{"compound": "BiLuNa2S4", "space_group": "P2/m", "method": "HSE06", "calculated energy gap [eV]": 2.8}
{"compound": "FeCdTe2", "space_group": "Pmc21", "method": "r2SCAN+rVV10", "magnetic moment per atom [μB per atom]": 0.0}
{"compound": "Ba3Li4As4", "space_group": "Immm", "method": "HSEsol", "calculated min. direct gap [eV]": 0.58, "ρ [g/cm^3]": 4.76, "energy relative to competing phases [meV atom⁻¹]": -12}
{"compound": "Sc2Li3P3", "space_group": "R-3m", "method": "r2SCAN", "formation energy [eV atom⁻¹]": -1.2}
{"compound": "Y2TlCsS4", "space_group": "P2/m", "method": "HSEsol", "magnetic moment per atom [μB per atom]": 0.0}
{"compound": "K3SbO4", "space_group": "Pmn21", "method": "r2SCAN", "formation energy [eV atom⁻¹]": -1.7}
{"compound": "Tb2O3", "space_group": "P6322", "method": "r2SCAN", "cell volume per atom [Å^3/atom]": 16, "experiment": "Tb2O3 (C2/m): volume 14.19 Å³/atom (diffraction)"}
{"compound": "In3Sc5N", "space_group": "I4/mcm", "system": "no spin", "method": "PBE", "formation energy [eV atom⁻¹]": -0.7}
{"compound": "MgZnO4H4", "space_group": "Pm", "method": "r2SCAN+D3", "formation energy [eV atom⁻¹]": -1.6}
{"compound": "ZrLiRbF6", "space_group": "F-43m", "method": "PBE", "ρ [g/cm^3]": 3.33, "atomisation energy per atom [eV atom⁻¹]": 5.11}
{"compound": "AlCuNa2As2", "space_group": "Ibam", "method": "r2SCAN", "cell volume per atom [Å^3/atom]": 19}
{"compound": "LiBH4", "space_group": "P63mc", "method": "r2SCAN", "magnetic moment per atom [μB per atom]": 0.0}
{"compound": "YCaON", "space_group": "P21/c", "method": "PBE", "ρ [g/cm^3]": 4.51, "energy relative to competing phases [meV atom⁻¹]": 77, "atomisation energy per atom [eV atom⁻¹]": 5.87}
{"compound": "Pd2Y", "space_group": "Fd-3m", "method": "r2SCAN", "formation energy [eV atom⁻¹]": -0.8}
{"compound": "Ta2Lu4O11", "space_group": "P-1", "method": "PBE", "formation energy [eV atom⁻¹]": -3.3}
{"compound": "RhMg2", "space_group": "I4/mmm", "method": "r2SCAN", "cell volume per atom [Å^3/atom]": 17}
{"compound": "TlCrS2", "space_group": "R-3m", "method": "r2SCANh", "calculated min. direct gap [eV]": 1.71, "ρ [g/cm^3]": 6.41}
{"compound": "alpha-B6O", "method": "r2SCAN+rVV10", "magnetic moment per atom [μB per atom]": 0.0}
{"compound": "VF3", "space_group": "Imma", "method": "r2SCAN+U+rVV10", "cell volume per atom [Å^3/atom]": 13, "experiment": "VF3 (R-3c): volume 12.95 Å³/atom (diffraction)"}
{"compound": "Ir4Ba2B", "space_group": "F-43m", "system": "no spin", "method": "r2SCAN", "calculated energy gap [eV]": 0.0}
{"compound": "ReNiO4", "space_group": "P21/c", "method": "r2SCAN+U", "remark": "the magnetic order is undecided", "site magnetic moment (max.) [Bohr magnetons]": 1.65, "saturation magnetization [T]": 0.25, "absolute spin polarisation at the Fermi level [%]": 64, "energy of the lowest non-ferromagnetic order relative to the ferromagnetic state [meV per magnetic atom]": 7}
{"compound": "AlZnSbTe", "space_group": "R3m", "method": "r2SCAN+rVV10", "formation energy [eV atom⁻¹]": -0.4}
{"compound": "Ni2VReO6", "space_group": "R3", "method": "r2SCAN", "site magnetic moment (max.) [Bohr magnetons]": 1.51, "saturation magnetization [T]": 0.00, "absolute spin polarisation at the Fermi level [%]": 100}
{"compound": "beta-Ca3N2", "method": "r2SCAN", "calculated energy gap [eV]": 1.2, "experiment": "Ca3N2 (α, anti-bixbyite, Ia-3): band gap 1.55 eV"}
{"compound": "CrAuSe2", "space_group": "P63/mmc", "system": "transition: Néel", "method": "r2SCAN fit to orders", "mean-field T_N from exchange constants fitted to magnetic orderings [K]": 224, "θ_CW (fit to energies of magnetic configurations) [K]": 157, "magnon bandwidth from energy mapping [meV]": 57, "magnon velocity v_m by energy-mapping analysis [km s⁻¹]": 6.5}
{"compound": "Ta2V3Ge", "space_group": "P63/mmc", "method": "r2SCAN", "formation energy [eV atom⁻¹]": -0.3}
{"compound": "V2NaF6", "space_group": "C2/m", "method": "r2SCAN+rVV10", "cell volume per atom [Å^3/atom]": 12}
{"compound": "RhLa2LiO6", "space_group": "P21/c", "method": "r2SCAN", "site magnetic moment (max.) [Bohr magnetons]": 0.90, "saturation magnetization [T]": 0.19, "absolute spin polarisation at the Fermi level [%]": 100, "energy of the lowest non-ferromagnetic order relative to the ferromagnetic state [meV per magnetic atom]": 7}
{"compound": "AuTlI3", "space_group": "C2/m", "method": "r2SCAN+rVV10", "magnetic moment per atom [μB per atom]": 0.0}
{"compound": "orthorhombic NbEuO3", "method": "r2SCAN", "remark": "the magnetic order is undecided", "magnetic moment per atom [μB per atom]": 1.4}
{"compound": "Be2Ta6Sc2C9", "space_group": "R-3m", "method": "r2SCAN", "formation energy [eV atom⁻¹]": -0.6}
{"compound": "AgSbSe2", "space_group": "R-3m", "method": "r2SCAN", "cell volume per atom [Å^3/atom]": 24}